{"formula": "La₂TiN₂S₂", "sg": "P-6m2", "xc": "HSE06 hybrid DFT", "theoretical band gap Eg [eV]": 0.39}
{"formula": "rutile-type ZrO₂", "xc": "HSE06@PBE", "theoretical band gap Eg [eV]": 5.61, "expt.": "ZrO2 (phase not stated): band gap 5.6 eV"}
{"formula": "As₃N₅", "sg": "Imm2", "case": "constrained to the P₃N₅ lattice", "xc": "SCAN", "theoretical band gap Eg [eV]": 2.66}
{"formula": "B₃As₂Sb", "sg": "Imm2", "case": "constrained to the B₃P₂Sb lattice", "xc": "HSE06@PBE", "theoretical band gap Eg [eV]": 1.33}
{"formula": "Nb₂ZrO₆", "sg": "Immm", "case": "biaxially strained by -2.25% in the (001) plane", "xc": "DFT (PBEsol)", "theoretical band gap Eg [eV]": 0.00}
{"formula": "cubic Ag₂O", "xc": "LDA (VWN)", "remark": "doubtful: so small a gap may close between the k-points", "theoretical band gap Eg [eV]": 0.03, "expt.": "band gap 1.2 eV (approximate value)"}
{"formula": "Ag₂BC₂", "sg": "I4/mmm", "xc": "DFT (PBE)", "theoretical band gap Eg [eV]": 0.00}
{"formula": "InGa3N4", "sg": "R3m", "xc": "DFT (PBE)", "theoretical band gap Eg [eV]": 0.45, "expt.": "In0.25Ga0.75N (alloy, wurtzite, P63mc): band gap 2.71 eV (film, spectroscopic ellipsometry)"}
{"formula": "ordered Sc₀.₈Al₀.₂N", "sg": "Immm", "case": "biaxially strained by +3% in the (001) plane", "xc": "HSE03", "theoretical band gap Eg [eV]": 1.05}
{"formula": "ordered AgCl₀.₆Br₀.₄", "sg": "Immm", "xc": "HSE06@PBE", "theoretical band gap Eg [eV]": 2.12}
{"formula": "HfVSSe₃", "sg": "P3m1", "xc": "rev-vdW-DF2", "theoretical band gap Eg [eV]": 0.00}
{"formula": "pyrochlore La2Hf2O7", "sg": "Fd-3m", "xc": "PBE0@PBE", "theoretical band gap Eg [eV]": 6.81, "expt.": "La2Hf2O7 (Fd-3m): band gap 5.6 eV (film, photoconductivity)"}
{"formula": "ordered PtGe₀.₄Si₀.₆", "sg": "C2/m", "case": "constrained to the Co₅Ge₂Si₃ lattice", "xc": "DFT (PBEsol)", "theoretical band gap Eg [eV]": 0.00}
{"formula": "WMoTe4", "sg": "P-6m2", "xc": "DFT (PBE)", "theoretical band gap Eg [eV]": 0.63}
{"formula": "ScCdInO₄", "sg": "R3m", "case": "biaxially strained by +2.4% in the (0001) plane", "xc": "r2SCAN meta-GGA", "theoretical band gap Eg [eV]": 1.71}
{"formula": "gamma-TaNO", "case": "-1.5% strain applied along the [010] axis", "xc": "HSE06@PBE", "theoretical band gap Eg [eV]": 3.69, "expt.": "unstrained TaNO (C2/m): band gap 2.03 eV (powder, optical)"}